Simulation summary

crystal; space group; case; method; remark; result; lab value
PtPdSe₄; P2₁/c; -; PBEsol; -; density of states within about 0.4 eV of the Fermi level 0.578 states/eV per atom; -
Al₃AgTaTi; Amm2; neutral Ti_{Ta} defect, 36-atom cell; PBE; -; density of states within about 0.4 eV of the Fermi level 0.529 states/eV per atom; -
Zr₂HfN₃; P3̄m1; Nb_{Zr} defect (site 2 of 3), 8.33% Nb; LDA; -; density of states within about 0.4 eV of the Fermi level 0.317 states/eV per atom; -
ScCuSi; P31m; Hf substituting for Sc, 1 in 9; PBEsol; -; density of states within about 0.4 eV of the Fermi level 0.255 states/eV per atom; -
Ta₃ZrHf₂N₆; P3m1; S_{N} defect (site 6 of 6), 1 in 24; r2SCAN+rVV10; -; density of states within about 0.4 eV of the Fermi level 0.285 states/eV per atom; -
SrCu4As2; R-3m; -; rev-vdW-DF2; -; density of states within about 0.4 eV of the Fermi level 0.235 states/eV per atom; -
Ba2CaOsO6; Fm-3m; -; LDA; -; "density of states within about 0.4 eV of the Fermi level 0.519 states/eV per atom; spin polarisation near the Fermi level 23.55 %; largest spin moment on one atom 0.679 μB"; -
NiCoSi₄; Pmmn; -; rSCAN; -; density of states within about 0.4 eV of the Fermi level 0.176 states/eV per atom; -
Ta2NbN3; P-6m2; S substituting for N (next to 3 Nb and 3 Ta), 1 in 12; PBE; -; density of states within about 0.4 eV of the Fermi level 0.113 states/eV per atom; -
L10 PdPt; P4/mmm; neutral Va_{Pt} defect, under -0.5% of biaxial strain in the (001) plane, 32-atom cell; PBEsol; doubtful; density of states within about 0.4 eV of the Fermi level 1.507 states/eV per atom; -
InZr₂C MAX phase; -; Zn_{In} defect, 25% Zn; RPBE; -; density of states within about 0.4 eV of the Fermi level 0.452 states/eV per atom; -
WGeSi; I4mm; -; optB88-vdW; -; density of states within about 0.4 eV of the Fermi level 0.209 states/eV per atom; -
SbVS₄; P6̄m2; Ti_{V} defect, 1 in 4; PBE+D3(BJ); -; "density of states within about 0.4 eV of the Fermi level 0.475 states/eV per atom; spin polarisation near the Fermi level 0.72 %; net spin moment of the cell 3.429 μB; largest spin moment on one atom 0.978 μB"; -
tetragonal perovskite RuSrO₃; I4/mcm; -; r2SCAN; -; "density of states within about 0.4 eV of the Fermi level 0.283 states/eV per atom; spin polarisation near the Fermi level -73.49 %; largest spin moment on one atom 1.419 μB"; RuSrO3 (Pnma): ordered moment = 1.4 μB (for Ru, neutron powder diffraction)
B20 NiSi; -; -; rSCAN; -; density of states within about 0.4 eV of the Fermi level 0.331 states/eV per atom; -
TiZnGa2; P4/mmm; -; PBE; -; density of states within about 0.4 eV of the Fermi level 0.336 states/eV per atom; -
CoAl; P213; Si substituting for Al, 25% Si; PBE; -; density of states within about 0.4 eV of the Fermi level 0.841 states/eV per atom; -
SnPd₂Li; Fm3̄m; -; AM05; -; density of states within about 0.4 eV of the Fermi level 0.422 states/eV per atom; -
ordered W₀.₇₅Mo₀.₂₅N; P6̄m2; F_{N} defect (next to 6 W), 1 in 12; r2SCAN; -; density of states within about 0.4 eV of the Fermi level 0.412 states/eV per atom; -
omega-WB₂; -; neutral Va_{B} defect (site 2 of 3), 48-atom cell; PBE; -; density of states within about 0.4 eV of the Fermi level 0.286 states/eV per atom; -
ordered TiS₀.₅Se₀.₇₅Te₀.₇₅; P3m1; Br_{Te} defect (site 3 of 3), 1 in 9; PBE+D3(BJ); -; density of states within about 0.4 eV of the Fermi level 0.605 states/eV per atom; -
C15 NbCr2; Fd-3m; neutral Nb-on-Cr antisite, 24-atom cell; PBEsol; doubtful: the average over energy may be far from the value at the Fermi level itself, and can even change the other way; density of states within about 0.4 eV of the Fermi level 0.967 states/eV per atom; -
ordered Sn₀.₅Si₁.₅GeC; P3m1; Sb_{Sn} defect, 1 in 4; PBEsol; -; density of states within about 0.4 eV of the Fermi level 0.172 states/eV per atom; -
NiAs-type CuSn; P6₃/mmc; Co_{Cu} defect, 1 in 16; PBEsol; -; density of states within about 0.4 eV of the Fermi level 0.329 states/eV per atom; -
SnTaSeS₃; -; freestanding sheet; PBEsol; -; "density of states within about 0.4 eV of the Fermi level 0.327 states/eV per atom; energy of mixing from TaSnS4 and TaSnSe4 as such sheets -3.350 meV/atom"; -
beta-Sn; I41/amd; -; PBEsol; -; density of states within about 0.4 eV of the Fermi level 0.470 states/eV per atom; -
γ-Zn₁₁Ir₂; -; neutral Zn_{Ir} defect, 26-atom cell; PBEsol; doubtful; density of states within about 0.4 eV of the Fermi level 0.161 states/eV per atom; -
ordered Hf₀.₅Ti₀.₅SSe; P2/m; -; r2SCAN; -; density of states within about 0.4 eV of the Fermi level 0.142 states/eV per atom; -
Fe; I4/mmm; Ru_{Fe} defect, 1 in 32; RPBE; -; "density of states within about 0.4 eV of the Fermi level 1.229 states/eV per atom; spin polarisation near the Fermi level 0.40 %; net spin moment of the cell 0.963 μB; largest spin moment on one atom 1.857 μB"; -
Zr₂CS MAX phase; -; B_{C} defect, 1 in 8; PBE; -; density of states within about 0.4 eV of the Fermi level 0.216 states/eV per atom; -
ordered NbS₀.₅Se₁.₅; P3m1; -; rev-vdW-DF2; doubtful; density of states within about 0.4 eV of the Fermi level 0.709 states/eV per atom; -
Ge₂SbGaTe₅; P3m1; neutral Te_{Ga} defect, 36-atom cell; rev-vdW-DF2; -; density of states within about 0.4 eV of the Fermi level 0.310 states/eV per atom; -